DFT results

compound	symmetry	case	theory	atomic volume [Å3/atom]	expt.
hexagonal lithium strontium antimonide (LiSrSb)	P$\bar{6}$m2, #187	-	PBEsol+D3	28	LiSrSb (Pnma): volume 27.29 Å³/atom (diffraction)
triclinic La$_3$LuS$_4$TeSe	P1, #1	-	r2SCAN meta-GGA	33	-
trigonal scandium indium aluminum nitride (Sc$_2$InAl$_3$N$_6$)	P$\bar{3}$m1, #164	biaxial ε$_∥$ = +1.6%, (0001) plane	HSE06 hybrid DFT	10	-
Ga3AlSbP2N	Pmm2	-	WC	19	-
monoclinic barium nitride (BaN$_2$)	C2/c, #15	-	r2SCAN meta-GGA	18	volume 18.39 Å³/atom (295 K, diffraction)
monoclinic ordered Cd$_{0.75}$Zn$_{0.25}$Te	Pm, #6	-	r2SCAN meta-GGA	34	-
tetragonal V$_2$Ir$_3$Al intermetallic	P4/mmm, #123	-	AM05	13	-
tetragonal gold cadmium iodide (Au$_2$CdI$_4$)	I$\bar{4}$2m, #121	-	r2SCAN+rVV10	35	-
tetragonal Ru$_2$Al$_3$ intermetallic	I4/mmm, #139	uniaxial strain ∥ [100]: +2%	r2SCAN+rVV10+SOC	14	-
triclinic AgAuBr$_2$Cl$_2$	P$\bar{1}$, #2	-	rVV10	26	-
trigonal Mg$_3$Cd$_3$S$_5$Se	P3m1, #156	-	r2SCAN meta-GGA	25	-
trigonal K$_3$Lu$_3$SeS$_5$	P31m, #157	-	PET-MAD-S 1.6 (machine-learned potential)	25	-